Simulation summary

Within r2SCAN+D3(BJ), SrCaMg4In2Sn2 (Amm2) is found to have a density of states within about 0.2 eV of the Fermi level of 0.247 states/eV per atom. Mn6SiGe2 (P-62m) was studied in PBEsol+SOC, where its density of states within about 0.2 eV of the Fermi level equals 0.812 states/eV per atom, its largest spin moment on one atom equals 2.916 μB and its largest orbital moment on one atom, in size equals 0.018 μB. Within HSE06+D3(BJ), Ta2Se (P4/nmm) (+3% biaxial strain in the (001) plane, other dimensions held) is found to have a density of states within about 0.2 eV of the Fermi level of 0.421 states/eV per atom, an energy relative to the unstrained cell of 41.81 meV/atom and a mean in-plane stress, positive in tension of 11.95 GPa. Within r2SCAN+SOC, W2MoAl (Ama2) is found to have a density of states within about 0.2 eV of the Fermi level of 0.419 states/eV per atom. Within GGA-PBEsol, In4PN2Sb (P-4m2) is found to have a density of states within about 0.2 eV of the Fermi level of 0.259 states/eV per atom, a shear modulus (Hill average) of 15.07 GPa, a Young's modulus (Hill average) of 42.47 GPa, an elastic constant C11 of 92.01 GPa, an elastic constant C12 of 77.18 GPa and an elastic constant C13 of 67.76 GPa. Within SCAN, palladium diselenide (Pnnm) is found to have a density of states within about 0.2 eV of the Fermi level of 0.530 states/eV per atom. L12 TiPd3 (ε_[111] = -1.5%, uniaxial) was studied in OFR2 (remark: doubtful: the average over energy may be far from the value at the Fermi level itself, and can even change the other way), where its density of states within about 0.2 eV of the Fermi level equals 0.481 states/eV per atom and its mean Fermi velocity equals 2.266 10⁵ m/s. Within HSE, Mo3S5Te (P3m1) is found to have a density of states within about 0.2 eV of the Fermi level of 0.217 states/eV per atom. Experiment gives Ag (Fm-3m) a plasma energy of 8.9 eV (Drude fit to optical data). metallic silver (Fm-3m) was studied in TPSS, where its density of states within about 0.2 eV of the Fermi level equals 0.267 states/eV per atom, its mean Fermi velocity equals 14.12 10⁵ m/s, its Drude plasma energy (mean over directions) equals 9.088 eV and its resistivity times mean free path, ρλ (mean over directions) equals 8.553 10⁻¹⁶ Ω m². Within r2SCAN+rVV10, AgCuZnAl (F-43m) is found to have a density of states within about 0.2 eV of the Fermi level of 0.170 states/eV per atom and a mean Fermi velocity of 15.08 10⁵ m/s. MgYFe4 (F-43m) was studied in r2SCAN+rVV10, where its density of states within about 0.2 eV of the Fermi level equals 0.721 states/eV per atom, its spin polarisation near the Fermi level equals -60.27 % and its largest spin moment on one atom equals 2.675 μB. Sr2Fe2OS2Cl2 (I4/mmm) (ε_[001] = +2%, uniaxial) was studied in v2-sregTM, where its density of states within about 0.2 eV of the Fermi level equals 0.430 states/eV per atom, its spin polarisation near the Fermi level equals -55.62 % and its largest spin moment on one atom equals 3.510 μB.